HfAsO4F (space group C2/m), Cl substituting for O (site 1 of 3), 1 in 16 by PBEsol → net magnetic moment of the simulation cell (spin only) 1 μB, largest atomic spin magnetic moment 0.272 μB
K2PdF3Cl (space group #38), In-on-Pd substitution, sublattice concentration 1/4 by AM05 → net magnetic moment of the simulation cell (spin only) 1 μB, largest atomic spin magnetic moment 0.708 μB
InAlAsSb (space group #156), neutral Al-on-As antisite, 36 atoms per supercell by BEEF-vdW (remark: doubtful) → net magnetic moment of the simulation cell (spin only) 0.247 μB, largest atomic spin magnetic moment 0.016 μB
D019 Fe3Ga (space group P63/mmc) by HISS → net magnetic moment of the simulation cell (spin only) 50.14 μB, largest atomic spin magnetic moment 2.976 μB; vs experiment: Fe3Ga (Fm-3m): ordered moment 1.7 μB (for Fe)
Cs4HClBr2 (space group P2/m), neutral H vacancy, 32-atom cell by r2SCAN → net magnetic moment of the simulation cell (spin only) 1 μB, largest atomic spin magnetic moment 0.025 μB
MoVS3Se (space group #156), neutral vacancy on the Mo sublattice (next to 3 S and 3 Se), 36 atoms per supercell by HISS → net magnetic moment of the simulation cell (spin only) 6 μB, largest atomic spin magnetic moment 1.211 μB
Sr2AuSb (space group Fm-3m), neutral Au vacancy, 32-atom cell by PBEsol (remark: doubtful) → net magnetic moment of the simulation cell (spin only) 0.345 μB, largest atomic spin magnetic moment 0.011 μB
Sc3Ga3Al2N8 (space group #81), neutral vacancy on the N sublattice (next to 1 Al, 2 Ga and 1 Sc), 32 atoms per supercell by AM05 (remark: doubtful: the moment doesn't fit the electron count, so bands are partly filled on this k-mesh) → net magnetic moment of the simulation cell (spin only) 0.585 μB, largest atomic spin magnetic moment 0.095 μB